{"formula": "ferroelectric orthorhombic hafnia", "case": "ε_[100] = +3%, uniaxial", "observed": "unstrained HfO2 (P21/c): volume = 11.53 Å³/atom (diffraction)", "xc": "DFT (PBE)", "average volume per atom [Å³ per atom]": 11.5}
{"formula": "La4MnOS6", "sg": "P63mc", "observed": "volume = 22.12 Å³/atom (diffraction)", "xc": "DFT (PBE)", "remark": "not the ground state", "average volume per atom [Å³ per atom]": 22.4}
{"formula": "monoclinic Ru2Ni2GeSi3", "sg": "No. 6", "xc": "PET-OMat-S (machine-learned potential)", "average volume per atom [Å³ per atom]": 13.3}
{"formula": "tetragonal MnFeNi2", "sg": "No. 123", "case": "-1% biaxial strain parallel to (001)", "xc": "MACE-MPA-0 (machine-learned potential)", "average volume per atom [Å³ per atom]": 11.4}
{"formula": "monoclinic AlIn2GaN2As2", "sg": "No. 3", "xc": "MACE-MPA-0 (machine-learned potential)", "average volume per atom [Å³ per atom]": 18.8}
{"formula": "cubic gold", "sg": "No. 229", "observed": "Au (Fm-3m): volume = 16.88 Å³/atom (293 K, diffraction)", "xc": "optB88-vdW", "average volume per atom [Å³ per atom]": 17.9}
{"formula": "hexagonal ZrVS4", "sg": "No. 187", "case": "+1% biaxial strain parallel to (0001)", "xc": "PBE+D3(BJ)", "average volume per atom [Å³ per atom]": 19.3}
{"formula": "In6PAs5", "sg": "P3m1", "case": "-1.2% biaxial strain in the (0001) plane", "xc": "r2SCAN+D3(BJ)-ATM", "average volume per atom [Å³ per atom]": 27.2}
{"formula": "2H-WS2", "sg": "P63/mmc", "observed": "volume = 17.68 Å³/atom (diffraction)", "xc": "rVV10", "average volume per atom [Å³ per atom]": 18.6}
{"formula": "rock-salt silver(I) chloride", "sg": "No. 225", "observed": "volume = 21.33 Å³/atom (diffraction)", "xc": "PBEsol+D3", "average volume per atom [Å³ per atom]": 19.8}
{"formula": "orthorhombic Ag5Cl3I2", "sg": "No. 71", "case": "+3% biaxial strain parallel to (001)", "xc": "DFT (PBEsol)", "average volume per atom [Å³ per atom]": 23.3}
{"formula": "orthorhombic ScB6N7", "sg": "No. 42", "xc": "PBE+D3(BJ)", "average volume per atom [Å³ per atom]": 9.3}
{"formula": "In2Al3P2As3", "sg": "R3m", "xc": "RPBE", "average volume per atom [Å³ per atom]": 25.5}
{"formula": "tetragonal BaAl2PbO6", "sg": "No. 121", "xc": "MACE-MPA-0+D3(BJ) (machine-learned potential)", "average volume per atom [Å³ per atom]": 11.4}
{"formula": "rock-salt scandium phosphide", "sg": "No. 225", "observed": "volume = 18.74 Å³/atom (diffraction)", "xc": "r2SCAN meta-GGA", "average volume per atom [Å³ per atom]": 18.8}
{"formula": "B20 cobalt monosilicide", "sg": "No. 198", "case": "under 8 GPa pressure", "xc": "MACE-MPA-0 (machine-learned potential)", "average volume per atom [Å³ per atom]": 10.4}